At the MS2 level, hexagonal HfN (P63mc) shows a formation energy of -1.33 eV/atom. When HfN (B1, Fm-3m) is measured, the formation enthalpy is -88.2 kcal/mol (298 K).
According to AM05, B2 AlCo (at 5 GPa) has a density of electronic states g(E) within roughly 0.2 eV on either side of the Fermi level of 0.426 states/eV per atom and an average electron speed at the Fermi level of 3.208 10⁵ m/s.
At the PBE level, rhombohedral Ga2CaAs2 (R-3m) shows an average volume per atom of 23.7 Å3/atom.
At the rVV10 level, hexagonal ZnPbS2 (P-6m2) shows an average volume per atom of 28.3 Å3/atom.
At the PBEsol level, tetragonal TiSr3O5 (I4/mcm) shows an effective mass of electrons of 1.26 m0.
According to r2SCAN, tetragonal CaSrS2 (P4/mmm) has a theoretical electronic band gap of 2.85 eV.
At the PBE level, 3C-SiC (+2% biaxial strain in the (001) plane) shows an average volume per atom of 10.8 Å3/atom. In the lab, unstrained SiC (F-43m) shows a volume of 10.35 Å³/atom (diffraction).
At the PBEsol level, tetragonal NiFe2B (I-4) (+1% biaxial strain in the (001) plane) shows a lattice constant a of 8.486 angstrom, a unit-cell parameter c of 4.117 angstrom, a volumetric mass density of 8.118 g/cc, a mean nearest-neighbor separation of 2.103 angstrom, a smallest first-neighbour distance of nickel of 2.077 angstrom and a first-shell Ni bond distance (max.) of 2.665 angstrom.